Calculated properties

Compound	Space group	Theory	Remark	Volume [Å³/atom]	measured
PbCd3Se2S2	Pmm2	PET-OMat-S (machine-learned potential)	-	30.4	-
Ba4Ga6Al8SiGe	No. 121	r2SCAN	-	22.6	-
IrNiCuAlGa2	I4mm	SevenNet-0 (machine-learned potential)	doubtful: it relaxed to a cell whose proportions differ from the given one's by over 8%	13.5	-
SnGe	F-43m	LAK	-	30.7	-
RbK2Nb3O9	No. 156	PBEsol	-	13.0	-
Zr2Au2AlGa	No. 115	PBEsol	-	20.2	-
Ba4SnGeO8	No. 6	HSE06	-	18.7	-
Nb2CoRh	No. 12	PBEsol	-	14.6	-
Cs2SrPb2Se4	C2/m	HSE06	-	37.6	-
Zr2FePtSb2	No. 122	MACE-MPA-0 (machine-learned potential)	-	20.2	-
Ir8Ni	No. 139	LDA	-	13.5	-
Cs2SeS2	No. 36	MACE-MPA-0 (machine-learned potential)	-	37.4	-
In4Al3N7	No. 44	r2SCAN	-	13.2	-
Au4AgIn	No. 10	PET-MAD-S 1.6 (machine-learned potential)	-	18.3	-
AlIn3Cu2	No. 42	PBEsol	-	18.0	-
ε-Ti2N	P42/mnm	SevenNet-l3i5 (machine-learned potential)	-	12.4	volume = 12.37 Å³/atom (diffraction)